[r2SCAN+D3(BJ)-ATM] TaNbCu3Al3 (space group No. 99): mean atomic volume = 14.5 Å^3/atom
[PET-OMat-S (machine-learned potential)] BaPtAl2 (space group No. 160): mean atomic volume = 25.8 Å^3/atom
[PBEsol] CaSn3O4 (space group No. 190): mean atomic volume = 16.7 Å^3/atom
[HISS] Cr2Ir (space group Cmcm): mean atomic volume = 12.2 Å^3/atom
[PBEsol] Be2SSe (space group No. 122): mean atomic volume = 15.5 Å^3/atom
[PET-OMat-S (machine-learned potential)] InGa6As5Sb2 (space group No. 44), at p = 1.5 GPa: mean atomic volume = 25.6 Å^3/atom
[PET-MAD-S 1.6 (machine-learned potential)] RbCdCl2Br (space group No. 123): mean atomic volume = 29.9 Å^3/atom
[N12] Ti3C2P (space group No. 194): mean atomic volume = 11.1 Å^3/atom
[r²SCAN] MgZn2S3 (space group No. 164): mean atomic volume = 16.7 Å^3/atom
[PBEsol] GaAl2P2As (space group No. 119), +3% equibiaxial strain in (001): mean atomic volume = 21.7 Å^3/atom
[PET-OMat-S (machine-learned potential)] CrMo4 (space group No. 166): mean atomic volume = 15.0 Å^3/atom
[MACE-MPA-0 (machine-learned potential)] Ba2AlNbO6 (space group No. 123): mean atomic volume = 13.4 Å^3/atom
[PET-OMat-S (machine-learned potential)] CdTi4SnC2 (space group P-6m2): mean atomic volume = 15.1 Å^3/atom
[HSE06] D022 TaAl3: mean atomic volume = 15.7 Å^3/atom; vs experiment: volume 15.75 Å³/atom (293 K, diffraction)
[BLYP] CsInBr2 (space group No. 166), +2.25% equibiaxial strain in (0001): mean atomic volume = 48.3 Å^3/atom
[PBEsol] Ba3Bi2 (space group P-3m1): mean atomic volume = 44.7 Å^3/atom
[Stillinger-Weber (force field)] ZnSe (space group R3m), +1% biaxial strain in the (0001) plane: mean atomic volume = 23.0 Å^3/atom; vs experiment: unstrained ZnSe (F-43m): volume 22.55 Å³/atom (diffraction)
[Stillinger-Weber (force field)] Cd2HgZnSe3S (space group No. 25): mean atomic volume = 25.7 Å^3/atom
[PET-OMAD-S (machine-learned potential)] Na4OI2 (space group No. 139): mean atomic volume = 24.4 Å^3/atom; vs experiment: volume 25.03 Å³/atom (diffraction)
[LDA] TiHfN2 (space group No. 166): mean atomic volume = 10.2 Å^3/atom
[PET-MAD-S 1.6 (machine-learned potential)] TiN, -2% equibiaxial strain in (111): mean atomic volume = 9.3 Å^3/atom; vs experiment: unstrained TiN (Fm-3m): volume 9.51 Å³/atom (diffraction)
[HSE06] Ti3Ir (space group No. 63): mean atomic volume = 15.5 Å^3/atom; vs experiment: Ti3Ir (Pm-3n): volume 15.64 Å³/atom (diffraction)
[SevenNet-l3i5 (machine-learned potential)] ZrTiF6 (space group Fm-3m) (remark: not the ground state): mean atomic volume = 17.5 Å^3/atom; vs experiment: volume 17.29 Å³/atom (diffraction)
[r²SCAN] Na2H2ClF3 (space group Pm): mean atomic volume = 14.1 Å^3/atom
[r²SCAN] B4N2PAs (space group No. 156): mean atomic volume = 9.3 Å^3/atom
[MACE-MPA-0 (machine-learned potential)] SrCu2Ag3 (space group No. 160): mean atomic volume = 20.0 Å^3/atom
[PBEsol] Cs2PbCl3I (space group No. 107): mean atomic volume = 40.7 Å^3/atom
[r2SCAN+SOC] AuGaSnS4 (space group No. 82): mean atomic volume = 23.6 Å^3/atom
[HSE06] MnRh2Al3 (space group No. 123), -1.5% equibiaxial strain in (001): mean atomic volume = 13.5 Å^3/atom
[r²SCAN] La2PdCu (space group No. 123): mean atomic volume = 24.5 Å^3/atom
[PBEsol] RbGaH4 (space group No. 216), +1% equibiaxial strain in (111): mean atomic volume = 17.2 Å^3/atom
[PBEsol] RbYO2 (space group R-3m): mean atomic volume = 16.7 Å^3/atom